{"compound": "Nb3Ir", "space_group": "Pm-3n", "method": "SevenNet-0 (machine-learned potential)", "volume [Å³/atom]": 17.4, "lab value": "volume 16.92 Å³/atom (diffraction)"}
{"compound": "germanium carbide (GeC)", "space_group": "R-3m", "system": "under biaxial strain of -2.4% in the (0001) plane", "method": "PBEsol on HSE06 bands+SOC", "remark": "doubtful", "electron mobility at 300 K (normal to the strained plane) [cm²/(V s)]": 762.0, "hole mobility at 300 K (mean over directions) [cm²/(V s)]": 566.4, "hole mobility at 300 K (in the strained plane, on average) [cm²/(V s)]": 798.6, "hole mobility at 300 K (normal to the strained plane) [cm²/(V s)]": 101.9}
{"compound": "InScN2", "space_group": "P-4m2", "system": "under biaxial strain of -1% in the (001) plane", "method": "PBEsol on HSE06 bands+SOC", "electron mobility at 300 K (mean over directions) [cm²/(V s)]": 566.7, "electron mobility at 300 K (in the strained plane, on average) [cm²/(V s)]": 607.2, "electron mobility at 300 K (normal to the strained plane) [cm²/(V s)]": 485.7, "hole mobility at 300 K (mean over directions) [cm²/(V s)]": 43.92, "hole mobility at 300 K (in the strained plane, on average) [cm²/(V s)]": 39.41, "hole mobility at 300 K (normal to the strained plane) [cm²/(V s)]": 52.94}
{"compound": "IrAl3", "space_group": "P63/mmc", "method": "PBEsol", "density of states within about 0.2 eV of the Fermi level [states/eV per atom]": 0.241}
{"compound": "rock-salt tin monoarsenide", "space_group": "Fm-3m", "method": "PBEsol", "lattice constant a [Å]": 5.719, "density [g/cm³]": 6.877, "mean distance to the nearest neighbour [Å]": 2.859, "mean distance from As to its 6 nearest neighbours [Å]": 2.859, "lab value": "a = 5.68 Å (rock-salt)"}
{"compound": "Al", "space_group": "Fm-3m", "method": "r²SCAN", "elastic Debye temperature [K]": 528.4, "lab value": "Debye temperature 390 K (fcc, 298 K)"}
{"compound": "blue gold (In2Au)", "method": "r²SCAN", "volume [Å³/atom]": 23.6, "lab value": "volume 22.91 Å³/atom (diffraction)"}
{"compound": "NaNCO", "space_group": "R3m", "system": "at 5 GPa", "method": "LDA", "computed band gap [eV]": 4.41}